- hexagonal La2Y2Si3 [P-6m2, hexagonal]: DFT (LDA) atomic volume 29.8 Å3/atom
- cubic Sn7Ge [P-43m, cubic]: GFN1-xTB (tight binding) atomic volume 32.7 Å3/atom
- VHfCN [R3m], +2% uniaxial strain along [1-100]: PET-OMat-S (machine-learned potential) atomic volume 10.7 Å3/atom
- tetragonal SnS2 [I4/m, tetragonal], -1.5% [001] uniaxial strain: DFT (PBEsol) atomic volume 26.5 Å3/atom
- Fe9Si4C2 [I-42m]: DFT (PBE) atomic volume 10.1 Å3/atom
- orthorhombic Al8AsPSb6 [Amm2, orthorhombic]: DFT (r2SCAN) atomic volume 27.4 Å3/atom
- orthorhombic SiO2 [C2221, orthorhombic], +2% (001) biaxial strain: non-SCC DFTB (tight binding) atomic volume 14.5 Å3/atom [expt.: unstrained SiO2 (C2221): volume 15.08 Å³/atom (diffraction)]
- NbSb2 [C2/m], -0.8% biaxial strain in the (010) plane: DFT (PBEsol) atomic volume 21.9 Å3/atom [expt.: unstrained NbSb2 (C2/m): volume 22.35 Å³/atom (diffraction)]
- VNb2CN2 [I4mm]: DFT (PBE) atomic volume 10.4 Å3/atom
- Hf3Ti2N5 [R-3m], -0.8% biaxial strain in the (0001) plane: MACE-MPA-0 (machine-learned potential) atomic volume 10.8 Å3/atom
- Hg5SeTe4 [Cm], -0.5% biaxial strain in the (001) plane: PET-OMat-S+D3(BJ) (machine-learned potential) atomic volume 33.9 Å3/atom
- rhombohedral MgCdZn4O6 [R3, rhombohedral]: WC atomic volume 12.4 Å3/atom
- tetragonal SbOCl3 [P42/mnm, tetragonal], 1.5 GPa: r2SCAN+D3(BJ) atomic volume 21.2 Å3/atom
- tetragonal PtCu [P4/mmm, tetragonal]: DFT (PBEsol) atomic volume 13.3 Å3/atom
- rhombohedral GaSbP6 [R3m, rhombohedral], -2% (0001) biaxial strain: DFT (PBEsol) atomic volume 18.5 Å3/atom
- tetragonal WMoCuAl5 [P4/mmm, tetragonal], +1.6% (001) biaxial strain: SevenNet-0 (machine-learned potential) atomic volume 15.0 Å3/atom
- tetragonal In2PAs [P-4m2, tetragonal]: RPBE atomic volume 28.7 Å3/atom
- Co2Pd3Si10 [I4/mmm], +0.8% biaxial strain in the (001) plane: DFT (r2SCAN) atomic volume 14.4 Å3/atom
- cubic K2SiF6 [Fm-3m]: MS2 atomic volume 14.6 Å3/atom [expt.: volume 14.47 Å³/atom (diffraction)]
- Cs2O6IBr [Cm]: DFT (PBEsol) atomic volume 19.6 Å3/atom
- orthorhombic Y2Fe2AlSb [Amm2, orthorhombic]: DFT (r2SCAN) (remark: doubtful) atomic volume 20.8 Å3/atom
- famatinite-type Cu3AsSe4, +0.75% (100) biaxial strain: DFT (PBE) atomic volume 22.4 Å3/atom
- honeycomb Na2IrO3, -2.4% [010] uniaxial strain: DFT (PBEsol) atomic volume 11.1 Å3/atom
- trigonal YAl5N6 [P-3m1, trigonal]: DFT (PBEsol) atomic volume 9.3 Å3/atom